Calculated properties

Compound, Symmetry, System, Theory, Remark, Result, experimental value
HfTi3Si4, Pm, +1.5% biaxial strain in the (001) plane, PET-OMAD-S (machine-learned potential), -, "energy relative to the unstrained cell 5.602 meV/atom; mean in-plane stress, positive in tension 3.917 GPa", -
lutetium niobate (LuNbO4), "P-4m2, #115", -, SevenNet-0 (machine-learned potential), without LO-TO splitting, highest zone-center phonon frequency 634 cm-1, -
wurtzite indium arsenide, -, -, PBE, -, volume 29.6 Å³/atom, InAs (F-43m): volume 27.79 Å³/atom (diffraction)
rutile-type tungsten dioxide, -, -, PBEsol+U, -, density of states at the Fermi level 0.221 states/eV per atom, -